HoNiSi4 (I4/mcm)
functional: GGA-PBE
volume: 16.6 Å³/atom

Fe2GaSb (P21), -1.6% biaxial strain in the (001) plane
functional: GGA-PBE
lattice constant a: 4.786 Å
lattice constant b: 4.847 Å
lattice constant c: 4.964 Å
density: 8.745 g/cm³
mean distance to the nearest neighbour: 2.491 Å
shortest distance from Sb to its first shell of neighbours: 2.517 Å

CeCu3GaAl (P2/m), +2.4% biaxial strain in the (010) plane
functional: GGA-PBEsol
remark: doubtful
density of states within about 0.2 eV of the Fermi level: 1.011 states/eV per atom

orthorhombic CCrMn₂P (Cmcm, No. 63)
functional: GGA-PBE
magnetic moment: 0.97 μB/atom

rhombohedral BaO₃Ti (R3m, No. 160), +1.5% biaxial strain in the (0001) plane
functional: GW (G0W0@LDA)
calculated smallest direct gap: 4.534 eV
measured: unstrained BaO3Ti (tetragonal, P4mm): smallest direct gap 3.05 eV (single crystal, 298 K, from k^2 extrapolation, optical absorption edge)

rhombohedral KLiO₆Ta₂ (R32, No. 155)
functional: MACE-MPA-0 (machine-learned potential)
volume: 12.4 Å³/atom

tetragonal AlCuPt₂ (I4̄m2, No. 119)
functional: GGA-PBEsol
remark: doubtful
Drude plasma energy (mean over directions): 5.763 eV
Drude plasma energy (in the basal plane): 4.834 eV

In2O3 (Pbcn), -1% biaxial strain in the (100) plane
functional: GGA-PBE
hole mass (harmonic mean over directions): 1.998 m_e
energy relative to the unstrained cell: 2.036 meV/atom
mean in-plane stress, positive in tension: -2.338 GPa

SnGeSi2O8 (Imm2)
functional: HSE06@PBE
calculated band gap: 4.47 eV

rhombohedral NiO (R3̄m, No. 166)
functional: DFT-LDA
largest spin moment on one atom: 1.225 μB
measured: ordered moment 1.8 μB (NaCl type, rhombohedrally distorted, for Ni)

orthorhombic PbSiZr₂ (Pmn2₁, No. 31), -3% uniaxial strain along [010]
functional: GGA-PBEsol
volume: 20.5 Å³/atom

orthorhombic Br₂CaIRb (Pmma, No. 51), on the lattice of CsCaBr2I
functional: GGA-PBE
remark: without LO-TO splitting
highest zone-center phonon: 185 cm-1

GaTe, isolated sheet
functional: optB88-vdW
remark: without LO-TO splitting
highest zone-center phonon: 285 cm-1

B1 InN
functional: optB88-vdW
remark: without LO-TO splitting
highest zone-center phonon: 236 cm-1
measured: InN (F-43m): highest zone-centre phonon 457 cm⁻¹ (film, Raman scattering)

rhombohedral C₅Ta₃Zr₂ (R3̄m, No. 166)
functional: SCAN
density of states within about 0.2 eV of the Fermi level: 0.252 states/eV per atom

hexagonal MoS₄W (P6̄m2, No. 187)
functional: PBE+D3(BJ)
density: 6.517 g/cm³
mean distance to the nearest neighbour: 2.403 Å
lattice constant a: 3.151 Å
lattice constant c: 12.09 Å
mean distance from the W site to its 6 nearest neighbours: 2.407 Å

zinc-blende HgSe (F-43m)
functional: GGA-PBEsol
density: 7.998 g/cm³
mean distance to the nearest neighbour: 2.661 Å
lattice constant a: 6.146 Å
mean distance from the Se site to its 4 nearest neighbours: 2.661 Å
measured: density 8.26 g/cm³ (cubic), a = 6.084 Å (cubic)

HfTa2NbC4 (I4/mmm), +1.5% biaxial strain in the (110) plane
functional: GGA-PBEsol
lattice constant a: 4.495 Å
lattice constant c: 9.089 Å
density: 12.32 g/cm³
mean distance to the nearest neighbour: 2.248 Å
shortest distance from C to its first shell of neighbours: 2.247 Å
longest distance from C to its first shell of neighbours: 2.275 Å

trigonal MoReS₈Sn₂ (P3m1, No. 156), -1.2% uniaxial strain along [11-20]
functional: PBE+D3(BJ)
lattice constant a: 3.397 Å
lattice constant c: 23.60 Å
density: 5.515 g/cm³
mean distance to the nearest neighbour: 2.490 Å
shortest distance from Re to its first shell of neighbours: 2.411 Å
longest distance from Re to its first shell of neighbours: 2.419 Å

rhombohedral HgSnTe₄Ti (R3m, No. 160)
functional: DFT-LDA
magnetic moment: 0.05 μB/atom

Cu3Au-type Ni₃Pt
functional: GGA-PBEsol
volume: 11.7 Å³/atom

NaFeO2 (C2/m), +1.5% biaxial strain in the (001) plane
functional: GGA-PBE
volume: 11.1 Å³/atom
measured: unstrained NaFeO2 (Pna21): volume 13.60 Å³/atom (diffraction)

trigonal Al₃Ga₅S₂Se₆ (P3m1, No. 156), +1% biaxial strain in the (0001) plane
functional: PBE+D3(BJ)
electron effective mass: 0.19 m_e

tetragonal AgH₂N (I4̄, No. 82), at 2 GPa
functional: optB88-vdW
density of states within about 0.4 eV of the Fermi level: 0.038 states/eV per atom